Calculations on Y5NiIr4 (#123) with DFT-r2SCAN yield a mean Bader charge on yttrium atoms of 1.66 e, a mean Bader charge on nickel atoms of -1.33 e and a mean Bader charge on iridium atoms of -1.74 e. Calculations on LaRuAl (#62) with DFT-r2SCAN yield a magnitude of CQ(Ru) of 87.5 MHz, a highest nuclear quadrupole resonance frequency of ruthenium of 26.2 MHz, an electric field gradient (EFG) Vzz at aluminum nuclei of -0.88 ×10²¹ V/m², an EFG asymmetry parameter η at the Al site of 0.96, a magnitude of CQ(Al) of 3.10 MHz and a highest nuclear quadrupole resonance frequency of aluminum of 0.826 MHz. With r²SCAN shifted to the HSE06 gap, we obtain for PZT 40/60 (#25) a refractive index at 589 nm for light polarized along a of 2.40, an index of refraction along b at a wavelength of 589 nm of 2.42 and a RI at 589 nm (along c) of 2.41. Experimentally, PbZr0.4Ti0.6O3 (alloy, P4mm) has a refractive index of 2.5 (film, at 800 nm, ellipsometry). With r²SCAN+rVV10, we obtain for KPuGeSe4 (#4) a VBM-referenced center of mass of the occupied Ge 4s partial DOS of -9.94 eV, a 4p-projected electron count per Ge site in the occupied bands of 2.3, a 4p-projected electron count per Se site in the occupied bands of 4.5 and a VBM-referenced center of mass of the occupied Se 4p partial DOS of -2.50 eV. Calculations on MnNbVSe4 (#8) with DFT-r2SCAN yield an elastic constant C46 of 1.4 GPa. With r²SCAN+rVV10, we obtain for AgSbSe (Pnma) an electron effective mass for density of states calculations of 0.78 m_0, a CB effective density of states at room temperature of 1.7e+19 per cm³, a ΔE to next CB of 0.00 eV, a hole mass of 0.28 m_0, a valence-band density-of-states effective mass of 0.40 m_0 and a valence-band effective DOS at room temperature of 6.3e+18 per cm³. With DFT-r2SCAN, we obtain for Ba2AgZn (P4/mmm) a C_abs/V of a small sphere in water (400–700 nm) of 30 μm²/μm³ and a C_abs/V of a small sphere in water (700–1350 nm) of 11 μm²/μm³. With DFT-r2SCAN, we obtain for Sc2Rh3In2 (#166) an electric field gradient (EFG) Vzz at scandium nuclei of 2.64 ×10²¹ V/m², an EFG asymmetry parameter η at the Sc site of 0.00, a magnitude of CQ(Sc) of 14.1 MHz, a highest nuclear quadrupole resonance frequency of scandium of 3.01 MHz, an electric field gradient (EFG) Vzz at indium nuclei of -11.1 ×10²¹ V/m² and an EFG asymmetry parameter η at the In site of 0.00. Calculations on CoV2S4 (#12) with DFT-r2SCAN yield a saturation magnetic polarisation Js of 0.10 T and a DOS spin polarization at EF of 100 %. Calculations on BaLa2MnSe5 (#140) with r²SCAN+rVV10 yield a mean Bader charge on barium atoms of 1.51 e, a mean Bader charge on lanthanum atoms of 1.82 e, a mean Bader charge on manganese atoms of 1.07 e and a mean Bader charge on selenium atoms of -1.24 e. Calculations on ZrTa4Mo5 (P4/mmm) with DFT-r2SCAN yield an unscreened free-carrier plasma energy ħω_p of 6.88 eV, a smallest eigenvalue of the unscreened plasma frequency tensor of 5.70 eV, a lowest plasmon energy ħω_pl of 14.63 eV, a −Re(ε)/Im(ε) at a wavelength of 633 nm of 0.19, a solar absorptivity of the opaque material of 33 % and a luminous transmittance of a 10 nm thick film of 26 %. With DFT-r2SCAN, we obtain for Sc12MgAl3 (#123) a shear modulus G of 41.2 GPa, a Young modulus of 101 GPa, a Poisson's coefficient ν of 0.23, a theoretical density of 2.97 g/cc, a bulk modulus B of 61.8 GPa and a Ranganathan–Ostoja-Starzewski anisotropy index of 0.42. Calculations on Fe2CrGe (#139) with DFT-r2SCAN yield a saturation magnetic polarisation Js of 0.42 T and a DOS spin polarization at EF of -82 %. With DFT-r2SCAN, we obtain for La8RuCu2 (#12) a (ρλ)_max (worst transport axis) of 38.2 ×10⁻¹⁶ Ω m². Calculations on SrLa2F8 (#8) with DFT-r2SCAN yield a first-neighbor distance r(La–F) of 2.41 angstrom and a first-neighbor distance r(Sr–F) of 2.55 angstrom. Calculations on PrNdO2S (#156) with DFT-r2SCAN yield a first-neighbor distance r(Nd–O) of 2.38 angstrom, a first-neighbor distance r(Pr–O) of 2.39 angstrom and a first-neighbor distance r(Nd–S) of 3.00 angstrom. With DFT-r2SCAN, we obtain for Cs3BSe3O12 (#14) an average atomic basin volume of cesium from Bader analysis of 36.8 Å^3, an average atomic basin volume of boron from Bader analysis of 1.2 Å^3, an average atomic basin volume of selenium from Bader analysis of 8.6 Å^3 and an average atomic basin volume of oxygen from Bader analysis of 17.6 Å^3. With DFT-r2SCAN, we obtain for Co3Cu2Ga8 (Cmmm) a mean atomic volume of 14.1 A^3/atom. Calculations on CaRuRhAs2 (#119) with DFT-r2SCAN yield a perceptual lightness L* of 75, an a* coordinate in CIELAB color space of -2, a CIELAB b* of 4 and a C* value in CIELAB color space of 4. Calculations on Nd2GeB2O8 (#60) with DFT-r2SCAN yield a splitting of the top two valence bands of 0.00 eV. With DFT-r2SCAN, we obtain for ScMnCo4 (F-43m) a 3d-projected electron count per Sc site in the occupied bands of 2.1, a DOS-weighted average of E − EF over occupied Sc 3d states of -2.39 eV, a 3d-projected electron count per Mn site in the occupied bands of 5.6, a DOS-weighted average of E − EF over occupied Mn 3d states of -2.76 eV, a 3d-projected electron count per Co site in the occupied bands of 7.8 and a DOS-weighted average of E − EF over occupied Co 3d states of -2.79 eV. Calculations on Tl2YGaCl6 (R-3) with r²SCAN+rVV10 yield an electron effective mass in the ab plane of 1.1 m_0 and an electron effective mass me* along the c direction of 0.44 m_0. Calculations on Y4SbAs2Se (#10) with r²SCAN+rVV10 yield a first-neighbor distance r(Y–As) of 2.88 angstrom, a first-neighbor distance r(Y–Se) of 2.99 angstrom and a first-neighbor distance r(Y–Sb) of 3.01 angstrom. With r²SCAN+rVV10, we obtain for YSb3S6 (#11) a me* of 0.59 m_0.